DFT results

- PbI$_2$, nanosheet: PBE electron effective mass 0.26 m₀
- Nb$_4$C$_3$Si (P6$_3$/mmc, No. 194): r2SCAN unit cell dimension a 3.192 Å, unit-cell parameter c 22.78 Å, mass per unit volume 7.199 g/cm^3, mean distance to the closest neighbouring atom 2.271 Å, shortest C–neighbor distance in the first coordination shell 2.190 Å, distance from carbon to the furthest atom in its first coordination sphere 2.264 Å
- Na$_3$Li$_4$VO$_6$ (R3, No. 146): PBE+U magnetization M 0.00 μ_B/atom
- MoS$_2$, nanosheet, +0.5% uniaxial strain along the shortest lattice vector: PBE0@PBE calculated direct band gap 2.807 eV
- B20 RuGe (P2$_1$3, No. 198): PBE unit cell dimension a 4.893 Å, mass per unit volume 9.850 g/cm^3, mean distance to the closest neighbouring atom 2.468 Å; vs observed: a = 4.846 Å (FeSi type, x-ray diffraction)
- Si$_2$GeO$_6$ (C2, No. 5): PBE0@PBE calculated energy gap 7.27 eV
- Mg$_5$ZnO$_6$ (P4/mmm, No. 123): PBE+U+D3(BJ) bulk modulus 162 GPa
- delafossite InAgO$_2$: PET-OMAD-S (machine-learned potential) volume 14.7 Å³/atom; vs observed: volume = 14.63 Å³/atom (diffraction)
- Au$_2$AsPO$_8$ (C2, No. 5): PBE volume 15.9 Å³/atom
- Nb2O5 (I4/mmm): rev-vdW-DF2 calculated energy gap 1.02 eV; vs observed: Nb2O5 (phase not stated): band gap = 3.4 eV (approximate)
- VSnSe4 (P2/m), -1.5% uniaxial strain along [010]: rVV10 volume 24.1 Å³/atom
- V$_2$MoSe$_6$ (P4$_2$/mnm, No. 136): r2SCAN magnetization M 0.28 μ_B/atom
- A15 Mo$_3$Ga, +1.5% equibiaxial strain in (001): PBE calculated energy gap 0.00 eV; vs observed: unstrained Mo3Ga (Pm-3n): band gap = 0 eV (a metal, no gap)
- CoPt2Ni (P3m1): r2SCAN volume 13.4 Å³/atom
- Fe2Co2Ni (R3m): PBEsol spin polarization P close to the Fermi level -37.82 %, maximum atom-resolved spin moment 2.404 μ_B
- ScInAl4N6 (Cm), -0.75% biaxial strain in the (010) plane: PW91 calculated energy gap 2.95 eV